Within DFT (r2SCAN), orthorhombic SRO in Pnma is found to have a magnetic moment of 0.40 Bohr magnetons per atom. When it is measured, the saturation moment per atom is 0.28 μB (orthorhombic distorted perovskite (GdFeO3 type), high-field magnetization).
orthorhombic CoO4V in Cmcm was studied in r²SCAN+rVV10, where its ρ equals 4.61 g/cc, its ΔE vs. competing phases equals 18 meV/atom and its cohesive energy equals 5.54 eV atom⁻¹.
hexagonal AlC2Nb3 in P6_3/mmc was studied in DFT (r2SCAN), where its shear modulus μ equals 149 GPa and its Young's modulus (Y) equals 362 GPa.
Within r²SCAN+rVV10, hexagonal FNW in P6_3mc is found to have a magnetic moment of 0.00 Bohr magnetons per atom.
rock-salt calcium telluride was studied in hybrid DFT (HSE06), where its computed VBM–CBM gap equals 2.33 eV. In experiments on it, the optical gap is 4.1 eV.
Li3Pb2Lu3Te8 in P2/m was studied in r²SCAN+rVV10 with the gap of HSE06, with independent particles, where its imaginary part of the film's refractive index at 248 nm equals 2.16 and its optical constant n of the film at a wavelength of 248 nm equals 2.41.
Within DD-r²SCANH with spin-orbit coupling, hexagonal CuLaO2 in P6_3/mmc is found to have a computed VBM–CBM gap of 4.42 eV.
a trigonal Ga2Ir2Si(01-12) slab in P-3m1 was studied in DFT (PBEsol), where its surface energy σ equals 1.51 J/m².
rhombohedral HfPb4S6 in R-3c was studied in r²SCAN+rVV10, where its ρ equals 7.36 g/cc, its ΔE vs. competing phases equals 84 meV/atom and its cohesive energy equals 4.32 eV atom⁻¹.
cubic palladium diphosphide in Pa-3 (temperature: 600, bands: hse06) was studied in Boltzmann transport with scattering in proportion to the density of states (r²SCAN's bands fitted to HSE06's, with spin-orbit coupling), where its undoped Seebeck coefficient at 600 K (scattering rate proportional to the DOS) equals -94 μV/K.
Within hybrid DFT (HSE06), trigonal GeO6TaY in P312 is found to have a computed minimum direct energy gap of 5.29 eV and a computed band gap including spin-orbit coupling of 5.11 eV.
Within DFT (r2SCAN), a tetragonal Al2BeN4Si(100) slab in I-4 is found to have a surface energy σ of 4.55 J/m².
Within r²SCAN, with HSE06's ε∞, monoclinic Cu3Na6O12SnTi2 in C2/m is found to have an εs of 19.5.
Within r²SCAN+U, monoclinic Ba5Cu7K7O12 in Cm is found to have a V/N of 19.6 A^3/atom.
hexagonal B6Mg2Si in P6/mmm was studied in DFT (r2SCAN), where its ΔR between polarizations at 633 nm equals 23 points.
Within hybrid DFT (HSE06), triclinic Ge4I4O3Rb8S13Sb4 in P1 is found to have a computed minimum direct energy gap of 2.88 eV.